First-principles data

antifluorite Li2O by r2SCAN meta-GGA -> shear modulus 76 GPa, Young's modulus 177 GPa [experiment: Young's modulus = 140 GPa (ceramic)]
Y2TeS2 (Immm) by r2SCAN+rVV10 -> energy of formation -2.17 eV per atom
orthorhombic Mn2CdO4 (Fddd, orthorhombic) by r2SCAN+U -> net moment 0.00 μB per atom
monoclinic Ni3Ca2O8 (C2/m, monoclinic) by r2SCAN+rVV10 -> lattice thermal conductivity along a at 300 K by the Boltzmann equation in r2SCAN 15.47 W/(m K), lattice thermal conductivity along b at 300 K by the Boltzmann equation in r2SCAN 21.28 W/(m K), lattice thermal conductivity along c at 300 K by the Boltzmann equation in r2SCAN 23.65 W/(m K), free path beyond which half of the heat is carried at 300 K by the Boltzmann equation in r2SCAN 72.6 nm, mean lattice thermal conductivity with one isotope of each element at 300 K by the Boltzmann equation in r2SCAN 20.48 W/(m K), share of the heat-carrying phonons' scattering that is by four-phonon collisions at 300 K by the Boltzmann equation in r2SCAN 2.3 %
orthorhombic Pt2UCaGe2 (Imm2, orthorhombic), (121) face by r2SCAN meta-GGA -> surface energy 1.15 J/m²
tetragonal Zn2MnBa2Sb2O2 (I4/mmm, tetragonal), (116) face by r2SCAN meta-GGA -> work function 2.70 eV
zircon VGdO4 by r2SCAN+U (remark: without scattering by spins) -> lattice thermal conductivity along a at 300 K by the Boltzmann equation in r2SCAN+U 7.48 W/(m K), lattice thermal conductivity along b at 300 K by the Boltzmann equation in r2SCAN+U 7.48 W/(m K), lattice thermal conductivity along c at 300 K by the Boltzmann equation in r2SCAN+U 9.28 W/(m K), lattice thermal conductivity in its best direction at 300 K by the Boltzmann equation in r2SCAN+U 9.28 W/(m K), mean lattice thermal conductivity with one isotope of each element at 300 K by the Boltzmann equation in r2SCAN+U 8.11 W/(m K) [experiment: thermal conductivity = 8.5 W/(m K) (in the basal plane, 295 K, quasi-one-dimensional flash method), thermal conductivity = 12.3 W/(m K) (along c, 300 K, steady-state longitudinal heat flow)]
monoclinic MnNiSb2O6 (C2/c, monoclinic), temperature: 300 by HSE06 hybrid DFT (remark: without scattering by spins) -> lattice thermal conductivity in its best direction at 300 K by the Boltzmann equation in HSE06 5.48 W/(m K), mean lattice thermal conductivity with one isotope of each element at 300 K by the Boltzmann equation in HSE06 4.16 W/(m K), lattice thermal conductivity along a at 300 K by the Boltzmann equation in HSE06 3.82 W/(m K), lattice thermal conductivity along b at 300 K by the Boltzmann equation in HSE06 3.35 W/(m K), lattice thermal conductivity along c at 300 K by the Boltzmann equation in HSE06 5.48 W/(m K)